DFT results

r2SCAN meta-GGA gives ordered W0.5Mo0.5Se2 (P-6m2) an effective mass of electrons of 0.82 mₑ.
r2SCAN+rVV10 gives KBr3 (Pa-3) a volume per atom of 33 Å³/atom.
BSE on r2SCAN gives Cs2LiYH6 (Fm-3m) a Li K-edge linear dichroism of 0.000 Mb and a BSE depth of the lowest-energy Li K-edge XAS peak below the CBM of -0.2 eV.
r2SCAN meta-GGA predicts that CsSnF5 (C2/m) has a formation energy per atom of -2.9 eV per atom.
r2SCAN meta-GGA predicts that benitoite (BaTiSi3O9) has a modulus of elasticity in shear of 62 GPa and an E of 158 GPa.
r2SCAN+rVV10 predicts that AlSnTe (R-3m) has a volume per atom of 33 Å³/atom.
r2SCAN meta-GGA predicts that HgMo6S8 Chevrel phase has a flat-surface solar absorptance of 58 %, a plasmonic figure of merit −ε′/ε″ at 633 nm of 0.00, a spectral reflectance at 633 nm of 46 %, a daylight transmittance at a film thickness of 10 nm of 27 %, a 633 nm reflectivity contrast between light polarizations of 8 points and an intermediate-to-maximum principal plasma frequency ratio of 0.98.
DFT (PBE) predicts that NaHg (Fd-3m) has a volume per atom of 26 Å³/atom. In experiments on NaHg (Cmcm), the volume is 25.26 Å³/atom (diffraction).
r2SCAN, Reuss's bound at 300 K gives YAB (YAl3(BO3)4) (R32) a r2SCAN-calculated K_Reuss at 300 K of 189 GPa.
an independent-particle absorption spectrum (r2SCAN+rVV10, shifted to HSE06's gap) gives KBrCl4 (I4/mcm) an optical anisotropy Δn (589 nm) of 0.452, a 589 nm refractive index of 2.32 and a calculated offset of the absorption edge above Eg of 0.04 eV.
r2SCAN+U gives 2H delafossite CuCoO2 a mass per unit volume of 6.54 g/cc and an energy above the convex hull of competing phases of -10 meV/atom.
r2SCAN+rVV10 predicts that Ra2NI (P-3m1) has a volume per atom of 33 Å³/atom.